Computed values

Sc3CoO7 (Amm2)
functional: r2SCAN meta-GGA
max. atomic moment: 1.31 Bohr magnetons
magnetisation μ0M: 0.20 T
energy change from FM to the most stable non-FM ordering: 5 meV per magnetic atom

Heusler Pd2MnSb (Fm-3m)
functional: r2SCAN meta-GGA
max. atomic moment: 4.27 Bohr magnetons
magnetisation μ0M: 0.78 T
absolute spin polarisation at the Fermi level: 9 %
energy change from FM to the most stable non-FM ordering: 24 meV per magnetic atom
lab value: ordered moment 4.4 μB (for Mn, magnetic and neutron diffraction study), saturation moment per atom 1.1 μB (L2_1 Heusler)

IrPb15K8Cs8Cl48 (P1)
functional: r2SCAN+rVV10
remark: the magnetic order is undecided
max. atomic moment: 0.62 Bohr magnetons
magnetisation μ0M: 0.00 T
energy change from FM to the most stable non-FM ordering: 0.0 meV per magnetic atom

Ta11RuN12 (R32)
functional: r2SCAN meta-GGA
remark: the magnetic order is undecided
max. atomic moment: 1.41 Bohr magnetons
magnetisation μ0M: 0.00 T
absolute spin polarisation at the Fermi level: 0.00 %